Calculated properties

* ordered TaW$_{0.2}$Mo$_{0.8}$ (P4/mmm, #123), (110) facet, 4.5 Å thick layer: DFT-HSE06 (remark: doubtful: it includes the strain energy of another functional's geometry) γ$_{surf}$ 3.11 J m⁻²
* Al$_{2}$In$_{3}$NP$_{4}$ (Cm, #8), (010) facet, 5.9 Å thick layer: DFT-HSE06 calculated E$_{g}$ (direct) 1.669 eV
* AgMgKS$_{2}$ (P2/c, #13), neutral S vacancy, 40-atom simulation cell: DFT-PBEsol calculated max. energy gap near E$_{F}$ 1.740 eV, calculated E$_{LUMO}$ − E$_{HOMO}$ 1.740 eV
* SnCu$_{3}$ (Pm-3m, #221): MS-B86bl calculated band-gap energy 0.00 eV; vs measured: SnCu3 (phase not stated): band gap = 0 eV (a metal, no gap)
* hcp Ag (P63/mmc): DFT-r2SCAN lattice constant a 2.909 Å, lattice parameter c 4.731 Å; vs measured: a = 2.93, c = 4.79 Å (diffraction)
* ZnCdSn2O6 (R3): LAK (remark: doubtful: it includes the strain energy of another functional's geometry) excess enthalpy over a mechanical mixture of R3c CdSnO$_{3}$ and R3c ZnSnO$_{3}$ 16.67 meV/atom
* Zn$_{2}$AuMg (I4/mmm, #139): PET-MAD-S 1.6 (machine-learned potential) (remark: without LO-TO splitting) ω$_{max}$(Γ) 263 1/cm
* AlPt$_{2}$Mn, film, in (110) orientation,, thickness ≈ 12 Å: DFT (LDA) (remark: not the ground state) magnetic moment 1.04 Bohr magnetons per atom
* PdAsO$_{4}$ (I4$_{1}$md, #109): DFT-PBEsol lowest zone-centre optic mode frequency (negative when imaginary) 73.57 1/cm
* AgPdSc (Cmcm, #63), neutral Ag-on-Pd antisite defect, 36-atom simulation cell: MS-B86bl DOS within ~0.4 eV of E$_{F}$ 0.459 states/eV per atom
* Ga$_{3}$NP$_{2}$ (I-4m2, #119), (100) facet, 7.3 Å thick layer: DFT-r2SCAN average nearest-neighbor distance ⟨d$_{NN}$⟩ 2.126 Å, slab thickness between the outermost nuclei 6.057 Å, minimum atomic pair distance r$_{min}$ 1.923 Å
* LaAg6Al2 (P4/mmm), Sn substituting for Al, 1 in 8: DFT-HSE06 DOS within ~0.4 eV of E$_{F}$ 0.350 states/eV per atom
* ordered In$_{0.25}$Ga$_{0.75}$Se (P2/m, #10): r²SCAN+D4 calculated band-gap energy 1.25 eV
* ordered CaAuP$_{0.5}$Sb$_{0.5}$ (P3m1, #156), neutral Ca vacancy (site 1 of 2), 24-atom simulation cell: optB88-vdW (remark: doubtful) DOS within ~0.4 eV of E$_{F}$ 0.271 states/eV per atom
* Fe$_{2}$NaSb$_{2}$ (I4/mmm, #139), (100) facet, 3.5 Å thick layer: DFT-PBEsol average nearest-neighbor distance ⟨d$_{NN}$⟩ 2.583 Å, slab thickness between the outermost nuclei 2.795 Å, minimum atomic pair distance r$_{min}$ 2.299 Å
* Cu$_{2}$PdNi$_{5}$Mg$_{8}$ (P2/m, #10): DFT-HSE06 (remark: doubtful: it includes the strain energy of another functional's geometry) enthalpy of formation -0.21 eV atom⁻¹